First-principles data

Sn2Cu2AuPd [#107], (100) slab, film 8.0 angstroms in thickness by DFT-PBE -> specific surface energy 0.83 J/m2
FeMn [#123], (110) slab, film 6.9 angstroms in thickness by MACE-MPA-0 (machine-learned potential) -> specific surface energy 2.81 J/m2
ordered Al0.5In0.5N [#156] by PBE+D3(BJ) -> cell volume per atom 13.1 Å³ per atom
CuPt-ordered Ga0.5Al0.5As, (11-20) slab, film 10.1 angstroms in thickness by DFT-PBE -> electron affinity 4.30 eV
SnGeSi4 [#8] by DFT (r2SCAN) -> mean Ge–neighbor distance (4 nearest neighbors) 2.469 Å
Ta2TiMgO8 [#3], ruthenium at the tantalum position (RuTa) (6-fold site), 1 of 4 replaced by PET-OMat-S (machine-learned potential) -> substitution energy E_sub 7.32 eV
Al5Ni3 [#12], neutral nickel vacancy (VNi) (site 1 of 2), calculated in a cell of 32 atoms by DFT-PBEsol -> near-Fermi-level density of states (DOS, window half-width ≈ 0.4 eV) 0.422 states/eV per atom
B2 nickel monoaluminide [#221], (110) slab, film 10.2 angstroms in thickness by DFT-PBE -> E_vac − EF 4.77 eV [observed: work function = 4.81 eV (CsCl structure (B2), (110) face, photoemission low-energy cutoff)]